Simulation summary

AuCu2Zn (space group P4/mmm) | MN12-SX | calculated band gap E_g: 0.00 eV
Y5ScWO12 (space group P1) | PBEsol (remark: doubtful) | directional harmonic mean hole mass ⟨1/m_h*⟩⁻¹: 2.571 mₑ
SnO2 (stannic oxide) (space group P21) | SevenNet-0 (machine-learned potential) (remark: without LO-TO splitting) | highest Γ-point phonon frequency: 846 1/cm [measured: SnO2 (rutile, P42/mnm): highest zone-centre phonon = 777 cm⁻¹ (single crystal, B2g mode)]
GeS (space group P3m1) | SCAN+rVV10 | cell volume per atom: 23.6 Å³/atom [measured: GeS (Pnma): volume = 20.48 Å³/atom (diffraction)]
Ac2PH2Br (space group P-3m1) | TM | calculated band gap E_g: 1.55 eV
Ga3AlP2Bi2 (space group Amm2) | PBEsol | ΔE_f: -0.08 eV/atom
RbIO3 (rubidium iodate) (space group R3c) | PET-OMAD-S (machine-learned potential) | cell volume per atom: 17.8 Å³/atom [measured: RbIO3 (Pm-3m): volume = 18.47 Å³/atom (diffraction)]
CsSnH (space group Ama2) | LDA | cell volume per atom: 30.6 Å³/atom
Ta2HfB6 (space group P6/mmm) | SevenNet-0 (machine-learned potential) | lowest Γ-point phonon frequency excluding acoustic modes (imaginary reported as negative): 104.6 1/cm
NaCdP (space group P63/mmc) | r2SCAN | ΔE_f: -0.40 eV/atom
Ti2Ru (space group P-3m1) | r2SCAN | magnetization M: 0.43 μB per atom
Cs2ZnO2 (space group I4/mmm) | PET-OMat-S (machine-learned potential) | lowest Γ-point phonon frequency excluding acoustic modes (imaginary reported as negative): 50.52 1/cm
Ba2CuO3 (space group Immm), +0.5% uniaxial strain along [001] | PET-MAD-S 1.6 (machine-learned potential) | energy relative to the unstrained structure: 0.151 meV/atom | uniaxial stress (+ tensile, − compressive): 0.563 GPa
CoNiCu (space group P4mm) | LDA | near-Fermi-level density of states (DOS, window half-width ≈ 0.2 eV): 1.151 states/eV per atom | spin polarization P close to the Fermi level: -63.16 % | maximum local spin moment: 1.617 μB
ICl3 (iodine trichloride) (space group P-1), under 6 GPa pressure | LDA | calculated band gap E_g: 1.23 eV
YGaSi2O7 (space group C2) | HSE06+BSE | refractive index at 589 nm including excitonic effects: 1.857
ScAlN2 (space group P3m1), (11-20) in-plane biaxial strain of +2% | RS-DDH | calculated min. direct gap: 4.481 eV
Sc2TiPd3 (space group Cmmm) | MACE-MPA-0 (machine-learned potential) | cell volume per atom: 17.6 Å³/atom
CdZrIrNi (space group F-43m) | SevenNet-l3i5 (machine-learned potential) | polycrystalline longitudinal sound velocity: 4.256 km/s | isotropic aggregate V_S: 1.686 km/s | θ_D from the mean sound velocity: 221.9 K
AlNbO4 (aluminium niobate) (space group P2/c), (100) in-plane biaxial strain of -2% | G0W0+BSE | binding energy E_b of the lowest-energy direct exciton: 0.669 eV | energy of the first bright exciton: 4.620 eV | refractive index at 589 nm including excitonic effects: 2.276
AuAsTe4 (space group C2/m), +1.5% axial strain in the [100] direction | optB86b-vdW | near-Fermi-level density of states (DOS, window half-width ≈ 0.2 eV): 0.506 states/eV per atom
NaLa2TaS4O2 (space group P1) | PBEsol | calculated min. direct gap: 1.492 eV
La2CoRh2Ni (space group C2/m) | HSE06 | ΔE_f: -0.37 eV/atom
YAlCO (space group R-3m) | LDA | conduction-band effective mass: 0.37 mₑ
Ge5SSe2Te2 (space group R3m) | HSE06 | calculated band gap E_g: 0.43 eV
La3GeS2 (space group P-3m1) | PET-OMAD-S (machine-learned potential) | elastic stiffness c44: 45.36 GPa | Poisson's ratio (Hill): 0.364 | polycrystalline longitudinal sound velocity: 4.137 km/s | isotropic aggregate V_S: 1.913 km/s | θ_D from the mean sound velocity: 215.2 K
Sc6BCSn2 (space group Fm-3m) | PET-OMAD-S (machine-learned potential) | bulk elastic modulus: 94 GPa
TaSi2 (tantalum disilicide) (space group P4/nmm) | PBEsol | ΔE_f: -0.44 eV/atom [measured: TaSi2 (P6222): formation enthalpy = -27.9 kcal/mol, or -0.403 eV/atom (298 K)]
Ga2NAs (space group R3m), under 3 GPa pressure | PBEsol (remark: doubtful) | isotropically averaged Drude plasma energy: 2.536 eV | ω_p (basal plane): 2.866 eV | free-carrier plasma energy in the c direction: 1.694 eV
CaTiF5 (space group C2/c) | HSE06 | calculated band gap E_g: 3.30 eV
Cs2SrCd2S4 (space group C2/m) | r2SCAN | ΔE_f: -1.43 eV/atom
CsBeBrCl2 (space group Cc), +2.4% axial strain in the [100] direction | PBEsol | ε(0): 5.4